Compound	Symmetry	Case	experimental value	Method	Remark	Result
monoclinic ordered Sc₀.₈In₀.₂N	C2/m, No. 12	uniaxial strain ε = -1.5% along [010]	-	DFT (PBEsol)	-	volume 11 Å3/atom
monoclinic Ga₃InAs₃Sb	Cm, No. 8	-	-	DFT (r2SCAN)	-	calculated lowest direct bandgap 0.336 eV
rhombohedral BaTiO3	R3m	-	BaTiO3 (P4mm): longitudinal speed of sound = 5.47 km/s (thickness mode of piezoelectric plate), transverse speed of sound = 3160 m/s (298 K, poled ceramic, constant D (piezoelectrically stiffened))	rigid-ion Morse (force field)	doubtful	polycrystalline longitudinal sound velocity 6.807 km s⁻¹; transverse sound velocity vt of the polycrystalline aggregate 3.812 km s⁻¹; elastic-constant Debye temperature TD 539.7 K
cadmium fluoride (CdF₂)	-	atomically thin sheet, uniaxial Δa/a0 = +1.6%, with a the shortest lattice vector	-	DFT (PBE)	-	lowest zone-center optical phonon frequency (negative if imaginary) 222.9 cm-1
rhombohedral Zr₅C₂As₃	R3̄m, No. 166	-	-	DFT (PBEsol)	-	volume 17 Å3/atom
rhombohedral InNi₂BiSb₂ (indium nickel bismuth antimonide)	R3m, No. 160	-	-	PET-OMat-S (machine-learned potential)	-	elastic stiffness coefficient c44 23.83 GPa
hexagonal YAlO3	P63/mmc	-0.8% uniaxial strain along [1-100]	-	DFT (PBEsol)	-	effective mass of electrons 0.40 m_0
Cd3SSeTe	P3m1	-	-	DFT (PBE)	doubtful: the gap is so narrow that the bands may be crossed or inverted	calculated lowest direct bandgap 0.018 eV
monoclinic intermetallic AuCu₃Sn₄	P2/m, No. 10	-	-	revTPSS	doubtful: it includes the strain energy of another functional's geometry	enthalpy of formation -0.1 eV atom⁻¹
orthorhombic Sc₂YInN₄ (scandium yttrium indium nitride)	Pmm2, No. 25	-	-	DFT (PBEsol)	-	calculated density 5.880 g/cm3; mean NN distance 2.260 angstrom; lattice constant a 3.270 angstrom; lattice constant b 4.628 angstrom; unit-cell parameter c 6.525 angstrom; average distance from the Y site to its 6 nearest neighbors 2.355 angstrom
trigonal InScAl₂N₄ (indium scandium aluminum nitride)	P3m1, No. 156	(101̄0) in-plane biaxial strain of +2%	-	DFT (r2SCAN)	-	calculated lowest direct bandgap 1.861 eV
Sr2ZrNbO6	P4/mmm	-	-	DFT (PBEsol)	-	volume 14 Å3/atom
rhombohedral MoHfCN	R3m, No. 160	-	-	MS2	-	density of states within about 0.2 eV of the Fermi energy 0.364 states/eV per atom; Fermi velocity averaged over the Fermi surface 5.411 10⁵ m/s
Hf2SnO6	P-3m1	-	-	DFT (r2SCAN)	-	volume 11 Å3/atom
monoclinic intermetallic Pt₂NiCd	C2/m, No. 12	(010) in-plane biaxial strain of +1%	-	DFT (LDA)	doubtful	strain energy per atom 2.800 meV per atom
Ag3SnP7	P21/m	+3% biaxial strain in the (001) plane	-	DFT (r2SCAN)	-	hole eff. mass (directional harmonic avg.) 0.799 m_0; average in-plane stress (σxx + σyy)/2 (tensile > 0) 4.149 GPa
hexagonal LiInC₁₂ (lithium indium carbide)	P6/mmm, No. 191	-	-	DFT (PBE)	doubtful	volume 14 Å3/atom
cubic intermetallic YGa₃	Pm3̄m, No. 221	-	-	DFT (PBEsol)	-	volume 19 Å3/atom
tetragonal ordered Sc₀.₅In₀.₅N	P4/mmm, No. 123	uniaxial strain ε = -1.5% along [100]	-	PET-MAD-S 1.6 (machine-learned potential)	-	strain energy per atom 2.951 meV per atom; uniaxial stress (+ tensile, − compressive) -5.315 GPa
In₂PCl₂I	-	atomically thin sheet	-	rev-vdW-DF2	-	ionization potential (IP) 5.5 eV
orthorhombic K₄ZnP₂ (potassium zinc phosphide)	C222₁, No. 20	(001) in-plane biaxial strain of +1.5%	unstrained K4ZnP2 (R-3m): volume = 34.53 Å³/atom (diffraction)	DFT (LDA)	-	volume 30 Å3/atom
orthorhombic intermetallic NbCoAl	Amm2, No. 38	-	-	DFT (PBEsol)	-	volume 14 Å3/atom
rhombohedral intermetallic Ti₃Mo₃Co₇	R3m, No. 160	(112̄0) in-plane biaxial strain of +1.5%, no out-of-plane cell relaxation	-	r2SCAN+rVV10	-	density of states within about 0.4 eV of the Fermi energy 1.314 states/eV per atom; strain energy per atom 9.555 meV per atom; average in-plane stress (σxx + σyy)/2 (tensile > 0) 7.849 GPa
trigonal VSnTe₄ (vanadium tin telluride)	P3m1, No. 156	antiferromagnetic order between adjacent (101̄0) planes	-	PBE+D3(BJ)	-	density of states within about 0.4 eV of the Fermi energy 0.804 states/eV per atom; maximum local spin moment 1.605 μB; energy relative to the solution obtained from ferromagnetic initial spins 59.47 meV per V atom
tetragonal ordered PbTe₀.₅S₀.₅	P4/mmm, No. 123	-	-	DFT (PBE)	-	enthalpy of formation -0.5 eV atom⁻¹
rhombohedral ordered Mg₀.₅Zn₀.₅O	R3̄m, No. 166	-	-	RPBE	-	hole eff. mass (directional harmonic avg.) 1.240 m_0
monoclinic Pb₇GeO₈	Cm, No. 8	-	-	rev-vdW-DF2	-	average distance from the Pb site to its 4 nearest neighbors 2.425 angstrom
hexagonal Mo₂SSeTe₂	P6̄m2, No. 187	P6̄m2 configuration, 0% heteroatomic pairs	-	PET-OMat-S (machine-learned potential)	doubtful: it includes the strain energy of another functional's geometry	enthalpy of formation -0.5 eV atom⁻¹
austenite (iron)	-	-	Young's modulus = 120 GPa (austenite (fcc), 1185 K, dynamic technique), C11 = 154 GPa (γ (fcc), single crystal, 1428 K, adiabatic, approximate), C12 = 122 GPa (fcc, 1428 K), C44 = 77 GPa (fcc, 1428 K); Fe (Im-3m): Poisson's ratio = 0.293 (293 K); Fe (α bcc, Im-3m): shear modulus = 82 GPa	MACE-MPA-0 (machine-learned potential)	not the ground state	shear modulus (VRH average) 75.59 GPa; Hill Young's modulus EH 162.3 GPa; elastic stiffness coefficient c11 113.7 GPa; elastic stiffness coefficient c12 38.24 GPa; elastic stiffness coefficient c44 120.0 GPa; νH 0.073
Si4Ge3Sn	Pm	-0.75% biaxial strain in the (100) plane	-	GFN1-xTB (tight binding)	-	volume 23 Å3/atom
monoclinic ordered Hf₀.₅Ti₀.₅O₂	Cm, No. 8	-	-	MACE-MPA-0 (machine-learned potential)	-	volume 14 Å3/atom
hexagonal Ta₃SnTe₆ (tantalum tin telluride)	P6₃/mcm, No. 193	-	-	WC	-	calculated bandgap energy 0.0 eV